DFT results

- Cu₂ZnSiS₃Te [Cc, monoclinic]: evGW0@r2SCAN calculated bandgap energy 1.18 eV
- LiH₂I [P2₁/m, monoclinic]: HSE06+D3(BJ) calculated bandgap energy 5.78 eV
- YbSbO₄ [I4₁/amd, tetragonal]: DFT-HSE06 (remark: 4f levels left out) calculated bandgap energy 4.18 eV
- Pt₃SSe₅ [P31m, trigonal], uniaxial strain ∥ [112̄0]: +1%: HSE06+D3(BJ) (remark: doubtful: it relaxed to a cell whose proportions differ from the given one's by over 8%) calculated bandgap energy 0.00 eV
- LuScTa2O8 [P2]: LAK calculated bandgap energy 4.83 eV
- cesium manganese tribromide [P6₃/mmc, hexagonal]: DFT-HSE06 (remark: not the ground state) calculated bandgap energy 3.53 eV
- 1T-platinum(IV) sulfide, +2.25% shear deformation between [112̄0] and [0001]: DD-r2SCANH calculated bandgap energy 1.12 eV [expt.: unstrained PtS2 (P-3m1): band gap 0.95 eV (layer-type structure)]
- Sr₃SnF₂ [Cmcm, orthorhombic], at a pressure of 1 GPa: GW (G0W0 from PBEsol) calculated bandgap energy 1.52 eV
- HfNb₂WC₄ [R3m, rhombohedral]: HSE12s calculated bandgap energy 0.00 eV
- MgZnO₂ [C2/m, monoclinic]: DFT-HSE06 calculated bandgap energy 3.93 eV [expt.: MgZnO2 (alloy, P63mc): band gap 4.5 eV (film)]
- K₂SrPbI₆ [Fm3̄m, cubic]: DFT-HSE06 calculated bandgap energy 3.92 eV
- HZO [Cmmm, orthorhombic], +0.75% shear deformation between [100] and [001]: DFT-HSE06 calculated bandgap energy 5.34 eV
- hexagonal InGaO₃ [P6₃/mmc, hexagonal]: PBEsol+D3(BJ) calculated bandgap energy 1.53 eV [expt.: InGaO3 (β-Ga2O3 type, C2/m): band gap 3.3 eV (approximate)]
- VCu₃ [Pmmn, orthorhombic]: DFT-HSE06 calculated bandgap energy 0.00 eV
- zirconium digermanide [P6/mmm, hexagonal]: DFT-PBEsol calculated bandgap energy 0.00 eV [expt.: ZrGe2 (oC12 (ZrSi2), Cmcm): band gap 0 eV (a metal, no gap)]
- Rb3N [Pm-3m]: DFT-PBEsol calculated bandgap energy 0.00 eV